We ran r2SCAN meta-GGA on ZrAu2Al (P63/mmc) and found that its volume is 18.5 Å3/atom.
When CdZn4SeS3Te (C2) is calculated with SevenNet-l3i5 (machine-learned potential), the volume is 23.7 Å3/atom.
We ran r²SCAN+rVV10 on Cu2 Ge2 Ni3 (R3̄m) and found that its volume is 12.0 Å3/atom.
We ran PET-MAD-S 1.6 (machine-learned potential) on Sc4SbTeSeS (P2/m) and found that its volume is 22.0 Å3/atom.
When Ta8B3P (P422) is calculated with DFT (PBEsol), the volume is 13.8 Å3/atom.
When Ni1 Ru3 W1 (Cm) is calculated with DFT (PBEsol), the volume is 13.3 Å3/atom.
We ran r2SCAN meta-GGA on Ge1 Hf2 Si3 Ta4 (Amm2) and found that its volume is 16.4 Å3/atom.
When Cl1 Er1 H1 (R3̄m) is calculated with rVV10, the volume is 18.9 Å3/atom. In experiments on it, the volume is 17.95 Å³/atom (diffraction).
We ran PET-MAD-S 1.6+D3(BJ) (machine-learned potential) on O1 Tl2 (R3̄m) and found that its volume is 23.0 Å3/atom. In experiments on it, the volume is 22.51 Å³/atom (diffraction).
When Co3Ni5 (P2/m) is calculated with DFT (PBEsol), the volume is 10.4 Å3/atom.
When C5 Si3 W2 (Imm2) is calculated with DFT (PBEsol), the volume is 11.4 Å3/atom.
We ran r²SCAN+rVV10 on Hf2MnO3 (P-62c) and found that its volume is 12.0 Å3/atom.